- Sn3S2Se (#63): PBEsol volume per atom 25 Å^3/atom
- InTaZr2 (#123): PET-OMat-S (machine-learned potential) volume per atom 21 Å^3/atom
- SnMgCuNaSe4 (#82): HSE06 volume per atom 27 Å^3/atom
- silver sesquioxide (#43): vdW-DF2 volume per atom 14 Å^3/atom; vs experiment: volume 12.36 Å³/atom (diffraction)
- zinc-blende Si0.5Ge0.5 (#216), +2.25% uniaxial strain along [110]: WC volume per atom 22 Å^3/atom
- HfPdNiAl (P63mc): r2SCAN+SOC volume per atom 16 Å^3/atom
- Ti3S2Te4 (P3m1), at 2 GPa: LDA volume per atom 22 Å^3/atom
- Al3As2Sb (#156), +1% biaxial strain in the (0001) plane: PET-MAD-S 1.6 (machine-learned potential) volume per atom 25 Å^3/atom
- rutile hafnium dioxide: LAK volume per atom 13 Å^3/atom; vs experiment: HfO2 (P21/c): volume 11.53 Å³/atom (diffraction)
- NbLa2KO6 (#12): PET-MAD-S 1.6 (machine-learned potential) volume per atom 16 Å^3/atom
- ordered Cd0.5Hg0.5S (#122): WC volume per atom 25 Å^3/atom
- In2S2Se (#9): r2SCAN volume per atom 28 Å^3/atom
- CaB2TiO6 (#167): HSE06 volume per atom 11 Å^3/atom
- Ga2InB2Sb5 (#160), at 1.5 GPa: HISS volume per atom 24 Å^3/atom
- TiPtAg (P4/nmm): HSE06 volume per atom 16 Å^3/atom
- ordered Ba0.5Ca0.5Te (#123): HISS volume per atom 39 Å^3/atom